{"formula": "Cr3O8", "sg": "P-1", "xc": "r2SCAN+U", "calculated least direct gap [eV]": 0.88}
{"formula": "zinc phosphorus trisulfide (Zn2P2S6)", "sg": "C2/m", "xc": "HSEsol", "net moment [μB per atom]": 0.00}
{"formula": "CaFe4Au3O12", "sg": "Im-3", "case": "double counting: following, kelvin: 600", "xc": "PBEsol+DMFT at 600 K", "magnetic ions' share of the states at the poorer edge of the gap by DMFT, taken as 0 if there is no gap or a wide band sets it [%]": 0.0}
{"formula": "RbCr2F6", "sg": "C2/c", "xc": "r2SCAN+U", "largest altermagnetic splitting [eV]": 0.13, "mean altermagnetic splitting [eV]": 0.046, "lead of the best altermagnetic order over the best other [meV per magnetic atom]": 0.1}
{"formula": "GdZnGa", "sg": "P63/mmc", "xc": "DFT (r2SCAN)", "density [g/cm³]": 7.91, "energy above competing phases [meV/atom]": 19, "cohesive energy [eV/atom]": 3.39, "states at Fermi level [per eV per atom]": 0.52}
{"formula": "SLAO (SrLaAlO4)", "sg": "I4mm", "xc": "r2SCAN+U", "energy of formation [eV per atom]": -3.53}
{"formula": "Mg2Ni4PtO8", "sg": "I4/mmm", "xc": "r2SCAN+U", "energy of formation [eV per atom]": -1.62}
{"formula": "CsBaZrF7", "sg": "Cmcm", "xc": "DFT (r2SCAN)", "volume [Å³ per atom]": 20.5}
{"formula": "LiAg2VO4", "sg": "I-4", "xc": "hybrid DFT (HSE06)", "calculated band gap [eV]": 2.94}
{"formula": "EuSn3", "sg": "Pm-3m", "xc": "DFT (PBE)", "volume [Å³ per atom]": 27.3}
{"formula": "EuBrCl", "sg": "P4/nmm", "xc": "r2SCAN+rVV10", "energy of formation [eV per atom]": -2.54}
{"formula": "nickel(II) hydroxide (Ni(OH)2)", "sg": "R-3m", "xc": "r2SCAN+rVV10", "largest atomic moment [μB]": 1.67, "magnetisation [T]": 0.00, "lead of parallel spins over the best other order [meV per magnetic atom]": -2, "observed": "Ni(OH)2 (beta, brucite type, P-3m1): ordered moment 2 μB (powder, for Ni, neutron diffraction)"}